Mg-Ti co-doped wurtzite AlN with 8.33% Mg and 8.33% Ti on the cation sites, (0001) film, εxx = εyy = 0%, single SQS cell (Al₄₀Mg₄Ti₄N₄₈) by r2SCAN+rVV10 (remark: not checked against measurements) -> lattice constant a 3.147 Å, lattice constant c 4.979 Å
AlTi [P4/mmm], L10 structure by DFT (PBEsol) -> lattice constant a 3.955 Å, lattice constant c 4.040 Å
Ruddlesden-Popper Ca2ZrO4, (001) film at +2% biaxial strain, space group Pbca, the ideal Ruddlesden-Popper cell's axes a ≤ b by DFT-LDA (remark: not checked against measurements) -> lattice constant a 4.086 Å, lattice constant b 4.086 Å, lattice constant c 11.411 Å, volume per formula unit 95.24 Å³, mean bond angle at the anions that join octahedra 147.8 degrees
rutile TiO2 with 2 La for Ti and 1 W for Ti in 8 formula units, lowest arrangement found, stress-free, space group P1, the ideal rutile cell's axes a ≤ b by r2SCAN+rVV10 (remark: not checked against measurements; the rutile cell is partly reconstructed) -> lattice constant a 4.973 Å, lattice constant b 5.022 Å, lattice constant c 3.272 Å, volume per formula unit 39.50 Å³, largest deviation of a cell angle from 90° 10.7 degrees
zinc blende GaN co-doped with 4.17% Zn and 4.17% Si on the cation sites, stress-free, Ga₄₄Zn₂Si₂N₄₈ SQS supercell, one configuration by r2SCAN+rVV10 (remark: not checked against measurements) -> lattice constant a 4.479 Å
layered hexagonal (held flat) GaN with Y on 16.7% of the cation sites, clamped to the wurtzite phase's (0001) plane at 0% biaxial strain, one quasi-random Ga40Y8N48 cell by r2SCAN meta-GGA (remark: not checked against measurements) -> lattice constant a 3.292 Å, lattice constant c 5.205 Å
Chevrel-phase Mo₆SnSe₈ by r2SCAN meta-GGA -> lattice constant a (hexagonal axes) 9.629 Å, lattice constant c (hexagonal axes) 11.944 Å
(Ca, Si) co-doped layered hexagonal AlN with 8.33% Ca and 8.33% Si on the cation sites, layers held flat, epitaxially strained to the (0001) plane of the wurtzite phase at -1% biaxial strain, single Al₄₀Ca₄Si₄N₄₈ SQS by r2SCAN+rVV10 (remark: not checked against measurements) -> lattice constant a 3.109 Å, lattice constant c 4.554 Å
wurtzite ZnO with Cd on 41.7% of the cation sites, stress-free, one quasi-random Zn28Cd20O48 cell by HSE06 hybrid DFT (remark: not checked against measurements) -> lattice constant a 3.401 Å, lattice constant c 5.427 Å
NiSrGe [Pnma], lattice parameters b < a < c by r2SCAN meta-GGA -> lattice constant a 5.718 Å, lattice constant b 4.142 Å, lattice constant c 11.421 Å [expt.: a = 5.727, b = 4.174, c = 11.4 Å (orthorhombic anti-SnFCl type, 300 K, Pnma setting, X-ray diffraction, on the paper's own axes)]
Na-Ga co-doped wurtzite ZnO with 8.33% Na and 8.33% Ga on the cation sites, stress-free, Zn₄₀Na₄Ga₄O₄₈ SQS supercell, one configuration by r2SCAN+rVV10 (remark: not checked against measurements) -> lattice constant a 3.249 Å, lattice constant c 5.210 Å
rutile TiO2 with 2 Al for Ti and 1 O vacancy in 16 formula units, lowest arrangement found, (101) film at +2% biaxial strain, space group P1, the ideal rutile cell's axes by DFT (PBEsol) (remark: not checked against measurements; the rutile cell can't hold a distortion that may lower it; for one orientation of the dopants) -> lattice constant a 4.631 Å, lattice constant b 4.672 Å, lattice constant c 2.921 Å, volume per formula unit 31.58 Å³, largest deviation of a cell angle from 90° 1.7 degrees
NiAs-type PtBi [P63/mmc] by r2SCAN meta-GGA -> lattice constant a 4.379 Å, lattice constant c 5.544 Å [expt.: a = 4.315, c = 5.49 Å (NiAs type, powder, 298 K, X-ray diffraction)]
Gd-doped wurtzite GaN with Gd on 33.3% of cation sites, (0001) film, εxx = εyy = +2%, single SQS cell (Ga₃₂Gd₁₆N₄₈) by r2SCAN meta-GGA (remark: not checked against measurements) -> lattice constant a 3.481 Å, lattice constant c 5.264 Å
Ni₃Zr₂Si₄ [Cmce], b > c > a by r2SCAN meta-GGA -> lattice constant a 5.179 Å, lattice constant b 13.700 Å, lattice constant c 6.861 Å
Al/Ta co-substituted Pca2₁ ZrO₂ (Al on 3.12% of cation sites, Ta on 3.12% of cation sites), stress-free, Zr₃₀AlTaO₆₄ SQS supercell, one configuration by HSE06 hybrid DFT (remark: not checked against measurements) -> lattice constant a 5.271 Å, lattice constant b 5.039 Å, lattice constant c 5.069 Å